Relaxed structures from a DFT study of interstitial F in Nb2O5 (C2/c)

They can include metastable forms and reference structures, such as a clean host or a free molecule. Learned potentials proposed many of the starting structures, and made any amorphous part.

A periodic cell (FNb48O120, charge +3, atomic moments summing to 1.7 μB), relaxed in r2SCAN with forces of up to 0.11 eV/Å left:
169
Lattice="-12.7944 0 -0.0595 -3.5454 7.3394 -10.813 -3.5454 -7.3394 -10.813" pbc="T T T"
O -17.432 -0.376 -21.015
O -7.446 0.446 -20.292
O -10.233 -0.352 -19.634
O -12.748 0.318 -19.151
O -15.629 -0.261 -18.757
O -18.144 0.355 -18.287
O -11.735 -2.058 -18.249
Nb -9.944 -1.165 -17.571
Nb -6.371 -1.179 -17.578
O -8.148 -0.456 -17.589
Nb -16.357 1.282 -17.595
Nb -12.778 1.264 -17.602
O -14.564 1.991 -17.591
O -17.35 -2.101 -16.968
O -17.395 2.807 -16.953
O -10.967 0.373 -16.913
O -7.079 -2.734 -16.434
O -13.487 -0.287 -16.441
O -7.116 2.162 -16.382
O -16.35 0.277 -16.073
O -9.933 -2.164 -16.047
O -9.967 2.729 -16.025
O -12.454 -2.814 -15.572
O -6.071 -0.374 -15.537
O -12.489 2.086 -15.532
O -8.858 -4.441 -14.895
Nb -10.636 -3.715 -14.888
Nb -7.068 -3.718 -14.901
O -15.264 -1.997 -14.919
Nb -17.045 -1.269 -14.923
Nb -13.479 -1.27 -14.907
O -8.894 0.437 -14.87
Nb -7.104 1.144 -14.864
Nb -10.667 1.172 -14.873
O -15.348 2.83 -14.928
Nb -17.149 3.615 -14.889
Nb -13.618 3.55 -14.93
O -11.642 4.573 -14.389
O -5.281 -2.809 -14.216
O -11.687 -0.364 -14.227
O -5.318 2.059 -14.18
O -14.2 -4.613 -13.765
O -14.16 5.131 -13.758
O -7.815 -2.172 -13.746
O -14.201 0.278 -13.729
O -7.821 2.703 -13.673
O -17.039 -5.17 -13.386
O -17.052 -0.29 -13.373
O -17.085 4.588 -13.354
O -10.649 -2.738 -13.344
O -10.66 2.161 -13.318
O -13.176 -2.084 -12.859
O -13.148 2.822 -12.899
O -6.767 -4.522 -12.846
O -6.786 0.343 -12.825
O -6.807 5.26 -12.85
Nb -11.37 3.948 -12.641
Nb -11.377 -6.062 -12.217
Nb -7.798 -6.056 -12.206
O -9.586 -5.351 -12.216
Nb -14.198 -3.634 -12.225
Nb -4.973 -3.615 -12.17
O -15.979 -2.894 -12.216
Nb -11.364 -1.206 -12.19
Nb -7.812 -1.211 -12.206
O -9.595 -0.465 -12.186
Nb -4.969 1.224 -12.153
Nb -14.184 1.263 -12.204
O -15.976 1.966 -12.195
Nb -7.734 3.74 -12.185
Nb -14.189 6.157 -12.231
Nb -4.959 6.195 -12.178
O -9.605 4.377 -12.141
O -12.394 -4.528 -11.553
O -12.343 5.215 -11.559
O -6.011 -2.082 -11.507
O -12.365 0.389 -11.519
O -6.047 2.778 -11.506
O -14.919 -5.182 -11.065
O -14.889 4.602 -11.076
O -8.488 7.062 -11.059
O -8.527 -2.736 -11.027
O -14.882 -0.28 -11.012
F -8.573 2.135 -10.978
O -11.382 -7.036 -10.676
O -11.249 2.708 -10.727
O -4.992 5.178 -10.652
O -4.965 -4.606 -10.636
O -11.386 -2.155 -10.632
O -4.976 0.262 -10.611
O -7.49 -5.258 -10.152
O -13.906 -2.836 -10.162
O -13.794 2.099 -10.17
O -7.521 -0.355 -10.136
O -7.514 4.504 -10.139
O -10.882 3.388 -9.734
Nb -14.915 -6.155 -9.527
Nb -5.671 -6.131 -9.473
O -10.309 -4.446 -9.496
Nb -12.092 -3.729 -9.491
Nb -8.521 -3.731 -9.497
O -3.952 -2.05 -9.474
Nb -14.983 -1.344 -9.526
Nb -5.721 -1.282 -9.461
O -10.317 0.51 -9.536
Nb -12.23 0.989 -9.451
O -3.888 2.916 -9.488
Nb -14.907 3.658 -9.519
Nb -5.676 3.658 -9.486
O -10.273 5.511 -9.479
Nb -12.103 6.14 -9.491
Nb -8.454 6.124 -9.501
Nb -8.532 1.034 -9.264
O -13.118 -5.269 -8.85
O -13.078 4.537 -8.861
O -6.736 -2.809 -8.817
O -13.125 -0.497 -8.803
O -6.693 2.07 -8.826
O -2.858 -4.63 -8.305
O -9.25 -2.16 -8.342
O -2.808 0.253 -8.313
O -9.151 2.732 -8.315
O -2.809 5.17 -8.317
O -12.12 2.088 -7.992
O -5.686 -5.166 -7.927
O -12.097 -2.786 -7.924
O -5.705 -0.268 -7.934
O -5.68 4.615 -7.942
O -14.628 -2.111 -7.46
O -8.239 0.354 -7.455
O -14.578 2.795 -7.5
O -8.216 -4.518 -7.433
Nb -6.3 1.382 -6.866
O -11.001 4.41 -6.865
Nb -2.867 -3.662 -6.76
Nb -6.42 -3.642 -6.757
O -4.637 -2.907 -6.766
Nb -9.288 -1.279 -6.751
O -11.048 -0.488 -6.824
Nb -2.759 1.23 -6.777
O -4.551 2.042 -6.79
Nb -12.8 3.706 -6.817
Nb -9.205 3.752 -6.774
Nb -12.814 -1.275 -6.745
O -13.818 0.323 -6.156
O -7.426 -2.057 -6.146
O -7.389 2.82 -6.144
O -10.003 -2.772 -5.658
O -9.935 2.175 -5.658
O -3.566 -0.277 -5.635
O -6.328 0.381 -5.272
O -12.777 2.705 -5.293
O -12.771 -2.195 -5.188
O -8.921 -0.353 -4.787
O -2.533 -2.809 -4.708
O -2.5 2.072 -4.734
Nb -7.034 -1.062 -4.224
O -5.335 -1.979 -4.095
Nb -3.556 -1.236 -4.088
O -11.719 0.449 -4.115
Nb -13.503 1.187 -4.103
Nb -9.95 1.203 -4.122
O -1.737 -0.374 -3.397
O -8.129 2.081 -3.449
O -4.256 0.293 -2.932
O -7.113 -0.297 -2.567
O -9.623 0.344 -2.07
O -12.419 -0.458 -1.43
O -2.439 0.373 -0.72

A periodic cell (FNb48O120, atomic moments summing to 0.9 μB), relaxed in r2SCAN with forces of up to 0.12 eV/Å left:
169
Lattice="-12.7944 0 -0.0595 -3.5454 7.3394 -10.813 -3.5454 -7.3394 -10.813" pbc="T T T"
O -17.438 -0.356 -20.988
O -7.448 0.465 -20.282
O -10.266 -0.346 -19.633
O -12.792 0.318 -19.158
O -15.625 -0.273 -18.793
O -11.756 -2.067 -18.26
O -18.146 0.37 -18.302
Nb -9.942 -1.183 -17.588
Nb -6.373 -1.17 -17.59
O -8.161 -0.447 -17.59
Nb -16.343 1.261 -17.617
Nb -12.749 1.26 -17.594
O -14.553 1.936 -17.523
O -17.369 -2.076 -16.971
O -17.358 2.811 -16.979
O -10.963 0.366 -16.931
O -13.467 -0.299 -16.452
O -7.092 -2.712 -16.428
O -7.096 2.167 -16.426
O -16.35 0.275 -16.083
O -9.95 -2.154 -16.049
O -9.911 2.729 -16.025
O -12.462 -2.811 -15.558
O -12.448 2.089 -15.55
O -6.07 -0.358 -15.536
O -8.873 -4.417 -14.957
Nb -10.663 -3.713 -14.888
Nb -7.091 -3.705 -14.901
O -15.277 -1.991 -14.917
Nb -17.064 -1.262 -14.921
Nb -13.491 -1.268 -14.912
O -8.871 0.45 -14.885
Nb -10.655 1.179 -14.883
Nb -7.089 1.188 -14.892
O -15.261 2.912 -14.911
Nb -17.049 3.629 -14.924
Nb -13.476 3.641 -14.926
O -5.293 -2.802 -14.218
O -11.681 -0.367 -14.236
O -5.285 2.084 -14.212
O -11.675 4.528 -14.248
O -14.244 -4.593 -13.771
O -14.205 0.282 -13.757
O -14.185 5.192 -13.765
O -7.815 -2.173 -13.716
O -7.809 2.725 -13.721
O -17.063 -5.17 -13.393
O -10.649 -2.723 -13.357
O -17.06 -0.274 -13.387
O -17.04 4.609 -13.388
O -10.647 2.158 -13.347
O -6.788 -4.524 -12.854
O -13.183 -2.078 -12.87
O -13.175 2.807 -12.875
O -6.786 0.361 -12.837
O -6.766 5.247 -12.843
O -9.541 -5.407 -12.502
Nb -7.791 -6.082 -12.214
Nb -11.349 -6.032 -12.167
Nb -14.237 -3.609 -12.234
Nb -4.995 -3.628 -12.177
O -16.021 -2.875 -12.22
Nb -11.378 -1.169 -12.21
Nb -7.805 -1.173 -12.191
O -9.594 -0.452 -12.195
Nb -14.201 1.274 -12.225
Nb -4.979 1.275 -12.174
O -15.99 1.996 -12.225
Nb -11.373 3.712 -12.202
Nb -7.803 3.722 -12.194
O -9.589 4.446 -12.195
Nb -14.182 6.178 -12.227
Nb -4.968 6.16 -12.17
O -12.487 -4.515 -11.576
O -12.414 5.233 -11.552
O -6.027 -2.088 -11.512
O -12.4 0.359 -11.548
O -6.002 2.81 -11.517
O -14.953 -5.155 -11.061
O -14.926 -0.273 -11.062
O -14.924 4.627 -11.065
O -8.564 -2.729 -11.011
O -8.519 2.178 -11.019
O -8.544 7.083 -11.034
O -11.389 -7.161 -10.737
O -11.342 -2.189 -10.683
O -11.367 2.731 -10.664
O -4.996 -4.608 -10.64
O -4.979 0.282 -10.635
O -4.965 5.174 -10.636
F -10.421 -4.899 -10.373
O -7.531 -5.254 -10.152
O -13.885 -2.796 -10.182
O -13.891 2.096 -10.186
O -7.502 -0.358 -10.145
O -7.492 4.552 -10.148
Nb -12.072 -3.712 -9.563
Nb -14.911 -6.15 -9.533
Nb -5.689 -6.151 -9.472
Nb -8.46 -3.671 -9.468
O -3.915 -1.98 -9.476
Nb -14.915 -1.255 -9.526
Nb -5.689 -1.243 -9.481
O -10.303 0.469 -9.5
Nb -12.09 1.197 -9.5
Nb -8.518 1.194 -9.488
O -3.909 2.909 -9.475
Nb -14.917 3.639 -9.537
Nb -5.691 3.635 -9.475
O -10.293 5.349 -9.483
Nb -12.086 6.062 -9.505
Nb -8.517 6.094 -9.499
O -13.05 -5.257 -8.886
O -6.721 -2.828 -8.85
O -13.135 -0.328 -8.862
O -13.114 4.527 -8.856
O -6.709 2.094 -8.821
O -10.279 -3.818 -8.608
O -2.798 -4.602 -8.313
O -9.093 -2.014 -8.336
O -2.856 0.3 -8.324
O -9.236 2.741 -8.331
O -2.838 5.18 -8.308
O -12.287 -2.682 -8.02
O -12.076 2.177 -7.964
O -5.66 -5.159 -7.946
O -5.706 -0.279 -7.935
O -5.686 4.622 -7.938
O -14.675 -2.035 -7.461
O -14.603 2.815 -7.484
O -8.139 -4.551 -7.408
O -8.207 0.419 -7.417
Nb -2.823 -3.619 -6.773
O -4.612 -2.904 -6.782
Nb -12.809 -1.188 -6.816
O -11.016 -0.466 -6.816
Nb -6.394 1.286 -6.763
Nb -2.825 1.267 -6.78
O -4.609 2 -6.782
Nb -12.806 3.717 -6.805
Nb -9.229 3.727 -6.797
O -11.016 4.443 -6.797
Nb -6.398 -3.63 -6.743
Nb -9.21 -1.118 -6.739
O -13.826 0.372 -6.163
O -7.405 -2.075 -6.106
O -7.424 2.826 -6.124
O -9.935 -2.726 -5.66
O -3.547 -0.281 -5.62
O -9.941 2.174 -5.631
O -12.798 -2.166 -5.275
O -12.795 2.732 -5.274
O -6.392 0.295 -5.23
O -2.513 -2.822 -4.727
O -8.916 -0.349 -4.738
O -2.524 2.09 -4.726
O -5.32 -1.988 -4.066
Nb -7.103 -1.256 -4.062
Nb -3.531 -1.271 -4.088
O -11.726 0.463 -4.107
Nb -13.517 1.181 -4.117
Nb -9.948 1.204 -4.086
O -1.714 -0.377 -3.414
O -8.156 2.099 -3.414
O -4.196 0.255 -2.928
O -7.142 -0.277 -2.536
O -9.62 0.396 -2.043
O -12.431 -0.452 -1.414
O -2.441 0.357 -0.702

A periodic cell (FNb48O120, charge +2, atomic moments summing to 0.9 μB), relaxed in r2SCAN with forces of up to 0.13 eV/Å left:
169
Lattice="-12.7944 0 -0.0595 -3.5454 7.3394 -10.813 -3.5454 -7.3394 -10.813" pbc="T T T"
O -17.422 -0.364 -20.993
O -7.429 0.418 -20.321
O -10.246 -0.386 -19.656
O -12.78 0.258 -19.153
O -15.65 -0.303 -18.763
O -11.752 -2.096 -18.274
O -18.156 0.353 -18.298
Nb -9.94 -1.172 -17.615
Nb -6.365 -1.199 -17.589
O -8.155 -0.472 -17.604
Nb -16.341 1.24 -17.625
Nb -12.784 1.247 -17.626
O -14.563 1.984 -17.624
O -17.364 -2.108 -16.973
O -10.967 0.358 -16.952
O -17.377 2.796 -16.974
O -13.492 -0.282 -16.455
O -7.1 -2.745 -16.435
O -7.099 2.147 -16.428
O -9.923 -2.152 -16.064
O -16.345 0.272 -16.082
O -9.949 2.734 -16.075
O -12.46 -2.807 -15.578
O -12.461 2.094 -15.573
O -6.066 -0.387 -15.545
O -15.269 2.887 -14.954
O -8.881 -4.445 -14.878
Nb -10.634 -3.65 -14.923
Nb -7.088 -3.716 -14.897
O -15.268 -2.004 -14.927
Nb -17.057 -1.282 -14.928
Nb -13.489 -1.269 -14.921
O -8.884 0.45 -14.908
Nb -10.67 1.175 -14.9
Nb -7.093 1.152 -14.895
Nb -17.069 3.594 -14.942
Nb -13.505 3.612 -14.916
O -11.682 -0.365 -14.251
O -5.286 -2.828 -14.217
O -5.282 2.064 -14.227
O -11.644 4.567 -14.23
O -14.201 0.276 -13.758
O -14.189 5.158 -13.752
O -14.191 -4.66 -13.731
O -7.804 -2.176 -13.736
O -7.799 2.704 -13.741
O -17.056 -5.189 -13.381
O -10.64 -2.719 -13.361
O -17.049 -0.301 -13.392
O -10.665 2.162 -13.365
O -17.041 4.584 -13.397
O -13.17 -2.095 -12.879
O -13.172 2.817 -12.887
O -6.778 -4.539 -12.839
O -6.776 0.346 -12.847
O -6.769 5.239 -12.836
Nb -11.395 -5.953 -12.319
Nb -7.756 -6.083 -12.184
O -9.604 -5.395 -12.152
Nb -14.217 -3.615 -12.232
Nb -4.981 -3.625 -12.169
O -15.988 -2.896 -12.243
Nb -11.375 -1.179 -12.192
Nb -7.807 -1.192 -12.198
O -9.589 -0.46 -12.197
Nb -4.969 1.236 -12.17
Nb -14.196 1.26 -12.224
O -15.981 1.98 -12.233
Nb -11.362 3.682 -12.183
Nb -7.772 3.668 -12.197
O -9.565 4.348 -12.166
Nb -14.193 6.129 -12.209
Nb -4.952 6.095 -12.186
O -12.365 -4.514 -11.547
O -6 -2.096 -11.525
O -12.398 0.363 -11.55
O -5.989 2.786 -11.517
O -12.378 5.265 -11.515
O -14.888 -5.177 -11.066
O -8.521 -2.75 -11.051
O -14.922 -0.287 -11.07
O -14.893 4.599 -11.051
O -8.502 2.127 -11.034
O -8.482 7.052 -11.019
O -11.372 -2.164 -10.659
O -11.37 2.71 -10.651
O -4.961 -4.633 -10.644
O -4.969 0.261 -10.634
O -4.961 5.152 -10.633
F -11.476 -6.819 -10.45
O -13.89 -2.82 -10.188
O -13.891 2.073 -10.171
O -7.475 -5.276 -10.15
O -7.495 -0.39 -10.145
O -7.492 4.504 -10.136
Nb -5.661 -6.235 -9.558
O -10.335 5.41 -9.569
Nb -14.899 -6.143 -9.524
O -10.306 -4.441 -9.499
Nb -12.083 -3.702 -9.483
Nb -8.517 -3.731 -9.516
O -3.909 -2.005 -9.482
Nb -14.923 -1.274 -9.54
Nb -5.696 -1.278 -9.47
O -10.307 0.436 -9.494
Nb -12.095 1.157 -9.49
Nb -8.519 1.155 -9.498
O -3.916 2.873 -9.482
Nb -14.944 3.588 -9.52
Nb -5.712 3.606 -9.467
Nb -12.159 6.027 -9.474
Nb -8.525 6.046 -9.496
O -13.125 -0.378 -8.858
O -13.121 -5.245 -8.839
O -6.701 -2.852 -8.847
O -6.716 2.059 -8.813
O -13.098 4.505 -8.832
O -9.252 -2.179 -8.368
O -2.856 -4.625 -8.318
O -2.842 0.263 -8.299
O -9.231 2.712 -8.336
O -2.821 5.151 -8.311
O -5.619 -5.277 -7.955
O -12.089 2.147 -7.959
O -12.067 -2.729 -7.949
O -5.693 -0.297 -7.936
O -5.685 4.597 -7.939
O -8.202 -4.561 -7.481
O -14.608 -2.103 -7.483
O -14.603 2.796 -7.484
O -8.218 0.338 -7.445
Nb -6.324 -3.809 -6.904
Nb -9.316 -1.169 -6.857
Nb -2.827 -3.656 -6.77
O -4.616 -2.922 -6.785
Nb -12.85 -1.199 -6.803
O -11.062 -0.432 -6.839
Nb -6.403 1.256 -6.779
Nb -2.834 1.257 -6.771
O -4.622 1.98 -6.769
Nb -12.791 3.682 -6.787
Nb -9.221 3.698 -6.803
O -11.01 4.416 -6.813
O -7.388 -2.134 -6.259
O -13.837 0.354 -6.149
O -7.426 2.793 -6.116
O -9.901 -2.706 -5.63
O -3.553 -0.295 -5.6
O -9.942 2.148 -5.627
O -12.802 -2.177 -5.269
O -6.377 0.244 -5.255
O -12.776 2.708 -5.249
O -8.88 -0.382 -4.787
O -2.527 -2.821 -4.719
O -2.515 2.072 -4.718
Nb -7.107 -1.518 -4.475
Nb -3.514 -1.265 -4.065
O -11.716 0.436 -4.108
Nb -9.94 1.147 -4.113
Nb -13.512 1.177 -4.103
O -5.341 -2.008 -4.048
O -1.745 -0.381 -3.404
O -8.142 2.128 -3.394
O -4.269 0.268 -2.9
O -6.972 -0.123 -2.822
O -9.529 0.305 -2.059
O -6.986 -0.621 -1.599
O -12.422 -0.477 -1.425
O -2.435 0.344 -0.725

A periodic cell (FNb48O120, charge +4, atomic moments summing to 0.9 μB), relaxed in r2SCAN with forces of up to 0.33 eV/Å left:
169
Lattice="-12.7944 0 -0.0595 -3.5454 7.3394 -10.813 -3.5454 -7.3394 -10.813" pbc="T T T"
O -17.3 -0.274 -21.03
O -7.416 0.453 -20.311
O -10.241 -0.368 -19.622
O -12.783 0.302 -19.185
O -15.586 -0.222 -18.869
O -18.109 0.362 -18.318
O -11.793 -2.08 -18.248
Nb -6.302 -1.188 -17.585
Nb -9.84 -1.078 -17.648
O -8.104 -0.389 -17.583
Nb -16.338 1.286 -17.617
Nb -12.789 1.268 -17.625
O -14.554 2.014 -17.614
O -17.368 -2.096 -16.962
O -10.959 0.37 -16.973
O -17.366 2.813 -16.949
O -7.122 -2.705 -16.451
O -13.491 -0.274 -16.472
O -7.091 2.168 -16.41
O -16.323 0.26 -16.111
O -9.949 2.728 -16.058
O -9.888 -2.052 -16.038
O -12.47 -2.799 -15.567
O -12.464 2.09 -15.572
O -6.05 -0.359 -15.531
Nb -10.583 -3.514 -15.004
O -8.878 -4.406 -14.888
Nb -7.101 -3.654 -14.903
O -15.27 -1.998 -14.912
Nb -17.053 -1.247 -14.906
Nb -13.506 -1.239 -14.924
O -8.878 0.459 -14.902
Nb -10.669 1.157 -14.904
Nb -7.089 1.173 -14.877
O -15.276 2.913 -14.931
Nb -17.075 3.621 -14.903
Nb -13.501 3.608 -14.899
O -11.677 -0.392 -14.251
O -5.297 -2.797 -14.201
O -5.286 2.086 -14.197
O -11.658 4.565 -14.203
O -14.207 0.285 -13.755
O -14.131 -4.639 -13.69
O -7.818 -2.147 -13.72
O -7.802 2.713 -13.722
O -14.191 5.19 -13.743
O -17.043 -0.268 -13.374
O -10.682 2.119 -13.353
O -17.049 4.602 -13.353
O -17.072 -5.16 -13.346
O -10.707 -2.817 -13.309
O -13.196 -2.073 -12.855
O -13.189 2.801 -12.882
O -6.801 -4.505 -12.84
O -6.782 0.364 -12.821
O -6.782 5.249 -12.801
Nb -11.427 -5.625 -12.496
Nb -7.737 -6.006 -12.162
Nb -14.274 -3.554 -12.204
Nb -5 -3.577 -12.153
O -16.022 -2.825 -12.244
Nb -11.403 -1.18 -12.182
Nb -7.824 -1.166 -12.175
O -9.613 -0.47 -12.207
Nb -14.221 1.252 -12.204
O -15.992 1.996 -12.201
Nb -11.384 3.611 -12.172
Nb -7.79 3.678 -12.181
O -9.593 4.321 -12.182
Nb -14.175 6.165 -12.212
O -9.598 -5.341 -12.139
Nb -4.985 1.254 -12.137
Nb -4.952 6.107 -12.146
O -10.564 6.529 -12
O -12.408 -4.45 -11.468
O -6.02 -2.073 -11.497
O -12.407 0.358 -11.53
O -5.999 2.807 -11.469
O -12.448 5.168 -11.516
O -14.921 -5.13 -11.056
O -8.529 -2.733 -11.025
O -14.939 -0.273 -11.044
O -8.504 2.14 -10.999
O -14.926 4.658 -11.018
F -8.451 7.034 -10.955
O -4.987 -4.6 -10.634
O -11.385 -2.131 -10.622
O -4.984 0.275 -10.602
O -11.356 2.688 -10.613
O -4.987 5.171 -10.593
O -13.914 -2.795 -10.167
O -13.89 2.097 -10.162
O -7.502 -5.276 -10.131
O -7.509 -0.374 -10.115
O -7.519 4.532 -10.109
O -10.302 5.392 -9.578
Nb -5.655 -6.197 -9.548
Nb -14.892 -6.095 -9.513
O -10.329 -4.426 -9.488
Nb -8.534 -3.708 -9.489
Nb -14.945 -1.25 -9.503
Nb -12.099 1.152 -9.461
Nb -8.523 1.169 -9.464
Nb -14.95 3.604 -9.524
Nb -12.176 6.008 -9.486
Nb -12.084 -3.631 -9.424
O -3.928 -1.99 -9.45
Nb -5.713 -1.256 -9.427
O -10.308 0.442 -9.447
O -3.926 2.888 -9.444
Nb -5.713 3.601 -9.434
Nb -8.534 5.926 -9.239
O -13.106 -5.209 -8.841
O -6.721 -2.83 -8.815
O -13.142 -0.368 -8.826
O -6.727 2.08 -8.768
O -13.104 4.525 -8.804
O -2.839 -4.612 -8.294
O -9.26 -2.167 -8.329
O -2.869 0.283 -8.274
O -9.245 2.727 -8.301
O -2.814 5.183 -8.307
O -5.632 -5.24 -7.947
O -12.065 -2.698 -7.872
O -5.713 -0.29 -7.878
O -12.105 2.15 -7.929
O -5.714 4.636 -7.912
O -8.205 -4.534 -7.454
O -14.62 2.82 -7.463
O -14.613 -2.081 -7.448
O -8.221 0.35 -7.385
Nb -6.34 -3.778 -6.865
O -4.623 -2.905 -6.761
Nb -12.87 -1.165 -6.752
Nb -9.332 -1.161 -6.813
O -11.067 -0.411 -6.794
Nb -2.858 1.279 -6.75
Nb -12.804 3.666 -6.76
O -11.031 4.437 -6.802
Nb -2.84 -3.632 -6.74
Nb -6.425 1.242 -6.71
O -4.652 1.984 -6.736
Nb -9.291 3.619 -6.715
O -7.384 -2.109 -6.155
O -13.866 0.388 -6.119
O -7.422 2.834 -6.106
O -9.906 -2.699 -5.604
O -3.569 -0.265 -5.551
O -9.99 2.137 -5.608
O -12.825 -2.138 -5.218
O -12.777 2.726 -5.207
O -6.42 0.31 -5.119
O -2.54 -2.803 -4.693
O -8.921 -0.37 -4.721
O -2.53 2.109 -4.693
Nb -7.127 -1.462 -4.386
O -11.773 0.429 -4.084
Nb -10.023 1.11 -4.067
Nb -13.576 1.214 -4.068
O -5.365 -1.969 -3.995
Nb -3.528 -1.25 -4.027
O -8.065 2.086 -3.526
O -1.772 -0.355 -3.359
O -4.288 0.273 -2.823
O -7.011 -0.252 -2.397
O -9.528 0.392 -2.078
O -12.419 -0.468 -1.391
O -2.463 0.366 -0.695
O -7.59 0.093 -0.278

A periodic cell (FNb20O50, charge +5), relaxed in HSE06 with forces of up to 0.69 eV/Å left:
71
Lattice="6.3972 -7.3394 0.0298 -7.8231 -2.4465 5.3619 -4.9713 -7.3394 -5.4214" pbc="T T T"
Nb -3.639 -11.141 -4.212
O -5.352 -6.851 -4.181
Nb -0.737 -13.471 -4.144
Nb -3.667 -6.083 -4.011
O -1.599 -10.102 -3.513
O -1.698 -15.057 -3.407
O -4.146 -9.625 -2.971
O 2.152 -11.987 -2.829
O -0.708 -12.564 -2.606
O -7.135 -10.103 -2.644
O -0.673 -7.663 -2.592
O -3.14 -11.909 -2.097
O -3.217 -7.088 -2.075
O 3.183 -9.499 -2.026
Nb -1.433 -10.807 -1.841
Nb -4.164 -8.645 -1.482
Nb -7.735 -8.478 -1.501
O -5.962 -7.955 -1.454
Nb -4.161 -13.427 -1.382
O -5.983 -12.798 -1.387
Nb -1.429 -6.165 -1.358
Nb 2.142 -6.203 -1.359
O 0.37 -5.531 -1.388
Nb 2.241 -10.951 -1.334
O 0.35 -10.489 -1.306
O -8.823 -11.87 -0.761
O -2.368 -9.544 -0.759
O -2.314 -14.301 -0.713
O 3.975 -7.069 -0.728
O -2.476 -4.622 -0.74
O -4.867 -10.145 -0.248
O 1.479 -7.676 -0.177
F -4.831 -5.34 -0.216
O 1.471 -2.793 -0.248
O -4.852 -14.922 -0.114
O -7.852 -14.422 0.03
O -7.79 -9.459 0.069
O -1.479 -7.14 0.127
O -1.476 -2.242 0.101
O -0.649 -11.817 0.509
O -3.714 -12.57 0.611
O -10.353 -10.114 0.636
O -3.956 -7.832 0.595
O 2.458 -5.285 0.627
O -3.988 -2.873 0.642
Nb -8.282 -10.919 1.2
O -0.407 -4.451 1.233
O -6.617 -11.729 1.307
Nb -4.806 -11.036 1.273
Nb -2.08 -8.62 1.335
O -6.705 -6.761 1.259
Nb -8.647 -6.387 1.338
Nb -2.203 -3.754 1.307
O -0.285 -9.175 1.37
Nb 1.521 -8.584 1.362
Nb -4.859 -6.475 1.418
O -0.485 -11.385 1.629
O -3.077 -10.183 1.962
O -9.55 -7.813 2.019
O -3.278 -5.267 1.99
O -5.82 -4.456 2.188
O -5.584 -9.546 2.463
O 0.815 -7.084 2.574
O -2.208 -7.597 2.78
O -8.587 -5.282 2.753
O -4.738 -6.982 3.271
O -4.647 -2.156 3.352
Nb -2.821 -11.036 4.029
Nb -2.788 -6.051 3.999
O -7.385 -3.082 3.979
Nb -5.589 -3.463 4.356

A periodic cell (FNb20O50, charge +4, net moment 1 μB), relaxed in HSE06 with forces of up to 0.40 eV/Å left:
71
Lattice="6.3972 -7.3394 0.0298 -7.8231 -2.4465 5.3619 -4.9713 -7.3394 -5.4214" pbc="T T T"
O -5.277 -6.747 -4.093
Nb -0.77 -13.613 -4.034
Nb -3.47 -11.002 -4.017
Nb -3.508 -6.274 -3.742
O -1.707 -15.029 -3.322
O -1.688 -10.092 -3.319
O 2.193 -11.935 -2.759
O -4.199 -9.535 -2.787
O -0.64 -12.508 -2.601
O -7.141 -10.111 -2.515
O -0.736 -7.557 -2.431
O -3.185 -11.91 -2.031
O 3.206 -9.422 -1.978
O -3.278 -7.001 -1.983
Nb -1.277 -11.098 -1.4
O -6.087 -7.894 -1.39
Nb -4.154 -13.347 -1.323
O -6.017 -12.7 -1.322
Nb 2.206 -10.983 -1.257
O 0.417 -10.306 -1.273
Nb -7.911 -8.579 -1.293
Nb -4.377 -8.577 -1.29
Nb 2.269 -6.014 -1.311
Nb -1.306 -6.005 -1.246
O 0.452 -5.378 -1.233
O -2.371 -9.482 -0.657
O -2.467 -14.339 -0.64
O -8.785 -11.805 -0.597
O 3.944 -7.031 -0.616
O -2.382 -4.497 -0.643
O -7.519 -14.615 -0.34
O -4.917 -10.052 -0.097
O -4.894 -5.143 -0.098
O 1.529 -2.675 -0.073
F -4.864 -14.901 -0.005
O 1.487 -7.527 -0.031
O -1.417 -12.001 0.116
O -7.841 -9.477 0.224
O -1.433 -7.016 0.231
O -1.363 -2.073 0.194
O -3.93 -12.549 0.721
O -10.344 -10.09 0.72
O -3.919 -7.687 0.686
O 2.658 -5.156 0.71
O -3.902 -2.718 0.712
Nb -2.148 -8.754 1.033
O -6.746 -6.797 1.333
Nb -8.572 -6.169 1.345
Nb -2.032 -3.519 1.286
O -6.748 -11.657 1.399
Nb -4.981 -11.061 1.412
Nb -8.545 -10.983 1.448
O -0.382 -9.218 1.388
Nb 1.428 -8.569 1.385
Nb -4.99 -6.182 1.352
O -0.285 -4.296 1.365
O -3.03 -5.216 1.961
O -3.107 -10.056 2.055
O -9.527 -7.673 2.074
O -5.601 -9.48 2.6
O -5.532 -4.645 2.622
O 0.768 -7.075 2.678
O -8.541 -5.156 2.817
O -2.01 -7.547 3.02
O -4.52 -6.943 3.358
O -4.651 -2.094 3.44
Nb -2.853 -5.609 3.772
Nb -2.863 -10.998 3.982
O -1.059 -10.368 3.998
Nb -5.7 -3.616 4.073
O -1.961 -8.087 4.216
